Computed values

Crystal & Symmetry & Case & Functional & Atomic volume [Å^3/atom] & observed \\
\hline
hcp elemental silver & - & - & DFT (r2SCAN) & 17.3 & volume = 17.81 Å³/atom (diffraction) \\
zinc-blende InP & F-43m & +1.5% uniaxial strain along [001] & PET-MAD-S 1.6 (machine-learned potential) & 25.8 & unstrained InP (F-43m): volume = 25.41 Å³/atom (diffraction) \\
Nb3In & Fm-3m & - & PET-OMAD-S (machine-learned potential) & 18.3 & Nb3In (Pm-3n): volume = 18.64 Å³/atom (diffraction) \\
gamma-titanium aluminide & P4/mmm & - & DFT (PBEsol) & 15.8 & - \\
ZrSiC2 & P3m1 & +1.2% uniaxial strain along [11-20] & PET-OMat-S (machine-learned potential) & 13.6 & - \\
moissanite-6H (silicon carbide) & - & -0.8% uniaxial strain along [0001] & MEAM (force field) & 10.3 & unstrained SiC (6-layer polytype, P63mc): volume = 10.36 Å³/atom (diffraction) \\
white tin (tin) & - & - & DFT (LDA) & 26.7 & volume = 27.06 Å³/atom (298 K, diffraction) \\
GaAlAs2 & R-3m & - & DFT (r2SCAN) & 18.7 & - \\